Computed values

| Compound | Symmetry | System | Functional | Remark | top zone-centre optical mode [1/cm] | experiment |
|---|---|---|---|---|---|---|
| monoclinic Fr$_2$Ga$_2$Sb$_2$O | C2/m, #12 | - | hybrid DFT (HSE06) | without LO-TO splitting | 648 | - |
| monoclinic Sr$_2$CaPbTe$_4$ | P2/m, #10 | uniaxially strained by +1.5% along [001] | MACE-MPA-0 (machine-learned potential) | without LO-TO splitting | 162 | - |
| monoclinic Mg$_3$VO$_4$ | P2/c, #13 | - | DFT (r2SCAN) | without LO-TO splitting | 595 | - |
| cubic RbKHgTe | F-43m, #216 | - | PET-OMat-S (machine-learned potential) | without LO-TO splitting | 90 | - |
| monoclinic Cd$_2$Br$_3$Cl$_3$ | C2, #5 | - | DFT-PBEsol | without LO-TO splitting | 268 | - |
| tetragonal CdSn$_4$O$_5$ | I-4m2, #119 | using the CdZn$_4$O$_5$ cell parameters | DFT-PBEsol | without LO-TO splitting | 600 | - |
| CrB-type niobium monoboride | - | under biaxial strain of +3% in the (010) plane | hybrid DFT (HSE06) | without LO-TO splitting | 548 | - |
| tetragonal Na$_5$PS | P4/mmm, #123 | - | DFT-PBEsol | without LO-TO splitting | 237 | - |
| CuAu-type copper indium sulfide | - | - | DFT (r2SCAN) | without LO-TO splitting | 306 | CuInS2 (I-42d): highest zone-centre phonon 328 cm⁻¹ (infrared spectroscopy) |
| L10 AuCu | - | uniaxially strained by -2% along [100] | EAM (force field) | without LO-TO splitting | 214 | - |
| tetragonal Al$_6$PAs$_5$ | P-4m2, #115 | - | GFN1-xTB (tight binding) | without LO-TO splitting | 413 | - |
| MgHf3N4 | Pm-3m | - | BEEF-vdW | without LO-TO splitting | 524 | - |